First-principles data

Crystal  Space group  Functional  Volume [Å3/atom]  measured
KErS₂  P6₃/mmc, no. 194  CHGNet 0.3.0 (machine-learned potential)  26  KErS2 (R-3m): volume 25.17 Å³/atom (296 K, diffraction)